Simulation summary

Calculations on Mo2RhTi5 [Pbam] with DFT-r2SCAN yield a site moments (Mo) of -0.08 μB and a site moments (Rh) of -0.06 μB.
Calculations on CoCrNaSe3 [P21/m] with DFT-r2SCAN yield a site moments (Co) of -2.27 μB and a site moments (Cr) of 2.87 μB.
Calculations on O4SnV [Cmmm] with r²SCAN+U yield a site moments (V) of 0.83 μB.
With r²SCAN+U, we obtain for F6SnTlV [P1] a site moments (V) of 1.48 μB.
Calculations on Cr2CoNi9 [P4/mmm] with DFT-r2SCAN yield a site moments (Cr) of 2.65 μB and a site moments (Co) of 2.17 μB.
Calculations on Cl6KLi2U [C2/c] with r²SCAN+U yield a site moments (U) of 2.71 μB.
Calculations on AgBr6RbSc [P312] with r²SCAN+rVV10 yield a site moments (Ag) of 0.29 μB and a site moments (Br) of 0.09 μB.
Calculations on BaGe2NiRh [I-4m2] with DFT-r2SCAN yield a site moments (Ni) of 0.10 μB and a site moments (Rh) of 0.05 μB.
With DFT-r2SCAN, we obtain for KNaCuF6 [P312] a site moments (Cu) of 0.53 μB.
Calculations on O3RhSr [Cmcm] with DFT-r2SCAN yield a site moments (Rh) of 0.49 μB.
With DFT-r2SCAN, we obtain for AsCoO3ScSr2 [P4/nmm] a site moments (Co) of 0.64 μB.
Calculations on MnAuSn [F-43m] with DFT-r2SCAN yield a site moments (Mn) of 4.25 μB, a site moments (Au) of 0.04 μB and a site moments (Sn) of -0.08 μB. As measured, MnAuSn (F-43m) has an ordered moment of 3.8 μB (for Mn).
Calculations on Cs3F9K2Np [P-3m1] with r²SCAN+U yield a site moments (Np) of 2.57 μB.
Calculations on F6HgK2Na [P21/c] with DFT-r2SCAN yield a site moments (Hg) of 0.34 μB.
Calculations on rhombohedral perovskite LaNiO3 with r²SCAN+U yield a site moments (Ni) of 1.19 μB and a site moments (O) of -0.08 μB.
Calculations on Bi2Ca8Ir [C2/m] with DFT-r2SCAN yield a site moments (Ir) of 0.12 μB.
Calculations on ScCo2Sb [Fm-3m] with DFT-r2SCAN yield a site moments (Sc) of -0.21 μB, a site moments (Co) of 1.27 μB and a site moments (Sb) of 0.04 μB.
Calculations on Ba2O6PuRb [P21/c] with r²SCAN+U yield a site moments (Pu) of 1.25 μB.
With r²SCAN+U, we obtain for GdNi7O12 [Im-3] a site moments (Gd) of 6.94 μB and a site moments (O) of -0.10 μB.
Calculations on SrMnCoP2 [I-4m2] with DFT-r2SCAN yield a site moments (Mn) of 3.02 μB, a site moments (Co) of -1.31 μB and a site moments (P) of -0.07 μB.
With DFT-r2SCAN, we obtain for N4Na2PuU [P2/m] a site moments (U) of 0.13 μB and a site moments (Pu) of 3.61 μB.
Calculations on Ba3In2O9Os [Immm] with DFT-r2SCAN yield a site moments (Os) of 0.89 μB.
With DFT-r2SCAN, we obtain for CuLiS3U [Cmcm] a site moments (Cu) of -0.05 μB and a site moments (U) of 1.93 μB.
Calculations on FeMn2Pt8 [C2/m] with DFT-r2SCAN yield a site moments (Fe) of 3.50 μB.
With DFT-r2SCAN, we obtain for O4TaZr [P21/c] a site moments (Zr) of 0.07 μB and a site moments (Ta) of 0.16 μB.
Calculations on Co3FeMo2 [P63/mmc] with DFT-r2SCAN yield a site moments (Mo) of 0.12 μB, a site moments (Fe) of 2.73 μB and a site moments (Co) of 1.76 μB.
Calculations on KFe3Cl12 [R3c] with r²SCAN+U+rVV10 yield a site moments (Fe) of 3.73 μB.
Calculations on I6InNpTl2 [R3] with r²SCAN+rVV10 yield a site moments (Np) of 3.85 μB.
Calculations on CoNi2 [C2/m] with DFT-r2SCAN yield a site moments (Co) of 2.01 μB.
Calculations on AlO3Yb perovskite with DFT-r2SCAN yield a site moments (Yb) of 0.93 μB.
Calculations on S3TcU [Pnma] with DFT-r2SCAN yield a site moments (U) of 1.94 μB and a site moments (Tc) of -0.77 μB.
With DFT-r2SCAN, we obtain for KCdZnF6 [P312] a site moments (Cd) of 0.06 μB, a site moments (Zn) of 0.24 μB and a site moments (F) of 0.12 μB.